According to derived from Boltzmann transport at a constant relaxation time (r2SCAN's bands fitted to HSE06's, with spin-orbit coupling), and from Boltzmann transport with scattering in proportion to the density of states (r2SCAN's bands fitted to HSE06's, with spin-orbit coupling), tetragonal InTe (I4/mcm) has a S (undoped, T = 300 K, consensus of the CRTA and DOS scattering models) of 0.0 uV/K.
At the r2SCAN+rVV10 level, Bi₂SnTe₄(0001) (R3̄m) shows a VBM depth below vacuum of 5.25 eV.
According to Boltzmann equation in r2SCAN+U, Ba₂CuWO₆ (I4/mmm) (temperature: 300) (remark: without scattering by spins) has a directionally averaged κ_L at room temperature (BTE, r2SCAN+U) of 5.04 W/(m·K), a lowest directional κ_L at room temperature (r²SCAN+U) of 3.35 W/(m·K) and a r2SCAN+U anisotropy ratio (max/min) of the lattice thermal conductivity at room temperature of 1.8.
According to r2SCAN, Si₂Te₃ (C2/m) has a volume of 37.0 Å³ per atom.
According to G₀W₀@r2SCAN, HfTiNb₄O₈N₄ (P2₁) has a computed direct–fundamental quasiparticle gap difference (G₀W₀, electron–hole interaction neglected) of 0.06 eV.
At the r2SCAN+U level, Li₂HfMoO₆ (R3) shows a volume of 10.6 Å³ per atom.
According to r2SCAN+rVV10, Ca₄SbBr₅ (C2/m) has a net spin moment of 0.00 μB/atom.
At the r2SCAN level, Co₃RhSi₈ (Pm3̄m) shows a ρ of 5.33 g/cm³, an E_hull (compound itself excluded from the hull) of 24 meV per atom, an E_coh of 5.17 eV/atom and a total density of states (TDOS) at E_F of 0.32 per eV per atom.
At the phonons at Γ and the response to a field (r2SCAN+rVV10) level, NaMgAs (P4/nmm) (temperature: 900, bands: hse06, carriers: holes, doping: 19) shows an AMSET input static dielectric constant ε_0 of 15.3 and an effective PO phonon energy ħω_PO of 24 meV.
At the optB86b-vdW level, anatase (TiO₂) shows a formation energy from the elements of -3.23 eV/atom. Experiment gives it a formation enthalpy of -224.6 kcal/mol (anatase, 298 K).
At the r2SCAN level, Sc₃AlB₄N₂ (R3̄m) shows a ρ of 3.89 g/cm³, an E_hull (compound itself excluded from the hull) of 119 meV per atom, an E_coh of 6.19 eV/atom and a total density of states (TDOS) at E_F of 0.20 per eV per atom.
At the HSE06 level, CoAl₅Te₃O₁₈ (Cmm2) (temperature: 300) shows a largest principal value of the lattice thermal conductivity tensor at room temperature (HSE06, phonon BTE) of 29.87 W/(m·K), a HSE06-BTE average κ_lat at room temperature with no isotope scattering of 30.10 W/(m·K), a HSE06-BTE ratio of four-phonon to total scattering for heat-conducting modes at room temperature of 1.8 %, a cutoff MFP giving half of the total lattice thermal conductivity at room temperature by the BTE with the HSE06 hybrid functional of 115.3 nm, a κ_L along a at room temperature (HSE06, BTE) of 29.81 W/(m·K) and a bb component of the lattice thermal conductivity tensor at room temperature (BTE with HSE06 force constants) of 27.92 W/(m·K).
According to r2SCAN, Cs₃CuSi₄ (Pmmn) (temperature: 300) has a c-axis lattice thermal conductivity at room temperature from the Boltzmann transport equation with r2SCAN of 1.45 W/(m·K).
According to r2SCAN, the (103) surface of PtTe5 (P21/m) has a surface formation energy of 0.14 J m-2.
According to r2SCAN+rVV10, HgGe3Si4As2 (C2) has a ρ of 5.11 g/cm³, an E_hull (compound itself excluded from the hull) of 89 meV per atom and an E_coh of 3.79 eV/atom.
At the Boltzmann equation in r2SCAN+rVV10 level, TiOSe (I4/m) (temperature: 300) (remark: without scattering by electrons; metallic, and in good metals electrons carry most of the heat; the lattice part leaves out scattering by electrons, so may be too high) shows a mean phonon thermal conductivity κ_ph at room temperature calculated using r2SCAN with van der Waals corrections of 3.05 W/(m·K), a lattice contribution to the thermal conductivity along the least conducting axis at room temperature, calculated by solving the BTE with the r²SCAN functional of 2.04 W/(m·K) and a lattice thermal conductivity anisotropy ratio κ_max/κ_min at room temperature (BTE, r2SCAN) of 2.49.
At the r2SCAN, for one domain at 0 K level, LiHoMgWN₄ (Pc) shows an absolute c-axis piezoelectric strain coefficient d_33 of 153.2 pC/N.
At the r2SCAN level, Zr₅N₄ (I4/m) shows a signed spin polarisation of the current (majority +, minority −) of 0.00 %, a lowest intraband plasma frequency over all polarization directions of 3.39 eV, a maximum plasma frequency over all directions of 4.25 eV, a ρ_0λ of 13.6 10⁻¹⁶ Ω m², a ρλ along the best axis of 12.3 10⁻¹⁶ Ω m² and a resistivity times electron mean free path along the axis where the product is largest of 17.4 10⁻¹⁶ Ω m².
According to r2SCAN, IrPdIn₂ (P4/mmm) has a computed bandgap energy of 0.00 eV.
According to r2SCAN, Co2Al3 (I4/mmm) (remark: the magnetic order is undecided) has a net spin moment of 0.00 μB/atom.
According to G₀W₀@r2SCAN, LaYSb₂Te₂ (P4mm) (start: r²SCAN) has a Fermi-level renormalisation factor Z from single-shot GW on r²SCAN of 0.75, a band narrowing at E_F from r2SCAN to G0W0 of -11 % and an occupied quasiparticle bandwidth from one-shot GW on r2SCAN of 5.31 eV.
According to Boltzmann equation in r2SCAN+rVV10, BiTeBr (P3m1) has a ratio of coherence conductivity κ_c to total lattice thermal conductivity κ_L at room temperature (BTE with the r2SCAN functional) of 1.00 %, a lattice thermal conductivity anisotropy ratio κ_max/κ_min at room temperature (BTE, r2SCAN) of 3.79, a lattice contribution to the thermal conductivity along the least conducting axis at room temperature, calculated by solving the BTE with the r²SCAN functional of 0.80 W/(m·K), a mean fractional phonon linewidth at room temperature from r²SCAN Boltzmann transport calculations of 2.40 % and a mean phonon thermal conductivity κ_ph at room temperature calculated using r2SCAN with van der Waals corrections of 2.28 W/(m·K). In experiments on it, the thermal conductivity is 1.3 W/(m K) (295 K, less the electrons' part, experimental lattice part).
At the r2SCAN+U level, V₄W₅O₂₅ (I4̄) shows a ρ of 5.97 g/cm³ and an E_hull (compound itself excluded from the hull) of 112 meV per atom.
At the r2SCAN+rVV10 level, the (131) surface of Hg3Te2I2 (Cmm2) shows a surface formation energy of 0.31 J m-2.